DFT results

| crystal | symmetry | system | functional | volume [A^3/atom] | expt. |
|---|---|---|---|---|---|
| manganese iridium boride Mn3Ir20B6 | Fm-3m | - | PBE | 12.9 | - |
| intermetallic Co4Ni3Cu | Pmmm | under 4 GPa | LDA | 10.0 | - |
| lithium bismuth sulfide Li3BiS3 | R3c | under 10 GPa | MACE-MPA-0 (machine-learned potential) | 16.0 | - |
| ordered Ta0.5Nb1.5CN | Pmm2 | +0.5% biaxial strain parallel to (001) | r2SCAN | 11.3 | - |
| CuGe2N3 | Cmc21 | - | PBE | 11.7 | - |
| ordered In0.5Al0.5P0.5As0.5 | Pmm2 | - | SevenNet-l3i5 (machine-learned potential) | 24.9 | - |
| ordered Ge0.4Si0.6 | C2/m | -2% biaxial strain parallel to (001) | GFN1-xTB (tight binding) | 22.3 | - |
| AlGe2TaO6 | Fm-3m | - | LDA | 11.0 | - |
| ordered Hf0.5Zr0.5S2 | P-3m1 | - | PBE+D3(BJ) | 21.6 | - |
| MgPbLi2P2O8 | P-3 | - | PBE | 11.1 | - |
| intermetallic Ir2Pd | I4/mmm | - | SCAN | 14.0 | - |
| intermetallic FeRhPd2 | Fm-3m | - | BLYP | 15.5 | - |
| manganese cobalt oxide Mn7CoO12 | R-3 | - | PBE+U | 10.4 | - |
| ordered Mg0.5Cd0.5S0.5Se0.5 | Pmm2 | uniaxial strain ε = -1% along [010] | PBEsol | 25.3 | - |
| gallium aluminum antimonide GaAl2Sb3 | P3m1 | - | r2SCAN | 29.3 | - |
| CsCl-type RbI | Pm-3m | -2% biaxial strain in the (001) plane | r2SCAN | 42.0 | unstrained RbI (Fm-3m): volume = 49.21 Å³/atom (diffraction) |
| vanadium oxide V2O5 | Cm | - | SevenNet-l3i5 (machine-learned potential) | 12.7 | V2O5 (Pmmn): volume = 12.65 Å³/atom (diffraction) |
| CoMnGeSi | P2_1 | - | PBEsol | 11.6 | - |
| BiSb3SeTe5 | Cm | - | PBE+D3(BJ) | 31.1 | - |
| lead hafnium tin oxide Pb2HfSnO6 | P4/mmm | - | SevenNet-0 (machine-learned potential) | 14.2 | - |
| BaSrTi2O6 | Pmm2 | - | CHGNet 0.3.0 (machine-learned potential) | 12.9 | - |
| Ni3IrGe2Si2 | Pm | +4.5% biaxial strain parallel to (100) | PBEsol | 13.8 | - |
| calcite-type MgCO3 | - | - | RPBE | 10.1 | volume = 9.31 Å³/atom (diffraction) |
| lithium chromium manganese oxide Li2CrMn2O7 | P-1 | - | PBE+U | 10.4 | - |